Calculated properties

Compound; Space group; experiment; Method; Result
Cu2 Sc1 Y2; P4/mbm, #127; -; r2SCAN; "unscreened free-carrier plasma energy ħω_p 2.50 eV; minimum unscreened plasma energy over polarizations 2.24 eV; first (lowest) plasmon energy 2.56 eV; extent of the optically clear region above the plasmon energy 0.00 eV; plasmonic quality factor −ε_1/ε_2 at 633 nm 0.79; solar absorptance at zero transmittance 39 %"
Li4 O7 P2; P21/c, #14; volume = 10.96 Å³/atom (diffraction); r2SCAN; atomic volume 10.9 A^3/atom
B1 Co1 Nb1; Pnma, #62; -; r2SCAN; "principal EFG component V_zz at the Nb site -3.31 ×10²¹ V/m²; η of the EFG at Nb 0.16; Nb NQCC (absolute value) 25.6 MHz; highest-frequency Nb NQR line 4.25 MHz; principal EFG component V_zz at the Co site 1.78 ×10²¹ V/m²; η of the EFG at Co 0.16"
Al1 Ga1 Se1 Te3 Zn1; P1, #1; -; r²SCAN+rVV10; K_0 39 GPa
Y2Zr; C2/m; -; r2SCAN; electronic density of states at the Fermi level N(E_F) 0.85 per eV per atom
Br4 Cs2 I2 Ta1; I4/mmm, #139; -; r²SCAN+rVV10; "energy above hull (E_hull) 3 meV atom⁻¹; atomization energy per atom 3.50 eV/atom; mass per unit volume 5.09 g/cc; ΔH_f (incl. SOC) -1.414 eV/atom"
Ag2 Ge1 Se4 Sr1; Pmn21, #31; -; r²SCAN with spin–orbit coupling; "spin splitting of the valence band 3 meV; α (VB spin splitting) 0.12 eV Å; spin splitting Δ_CB 0.00 meV; conduction-band spin-splitting constant α 0.05 eV Å"
Bi1 C2 Pb1 Sc4; P-6m2, #187; -; r2SCAN; resistivity × MFP, worst axis 176 ×10⁻¹⁶ Ω m²
C7H15N3O6; P1; volume = 8.51 Å³/atom (105 K, diffraction); r²SCAN+rVV10; atomic volume 8.1 A^3/atom
Ca1 Pt2 Si1 Zn1; P4/nmm, #129; -; r2SCAN; E_form -0.95 eV/atom
PtIn6Ge2O9; Fm-3m; -; r2SCAN; "Ge–O nearest-neighbor distance 1.76 Å; In–O nearest-neighbor distance 2.32 Å; Pt–In nearest-neighbor distance 2.64 Å"
As2 Pd8 Sn1; C2/m, #12; -; r2SCAN; "unscreened free-carrier plasma energy ħω_p 4.38 eV; minimum unscreened plasma energy over polarizations 3.94 eV; first (lowest) plasmon energy 16.21 eV; plasmonic quality factor −ε_1/ε_2 at 633 nm 0.20; solar absorptance at zero transmittance 40 %; visible transmittance T_vis at a film thickness of 10 nm 28 %"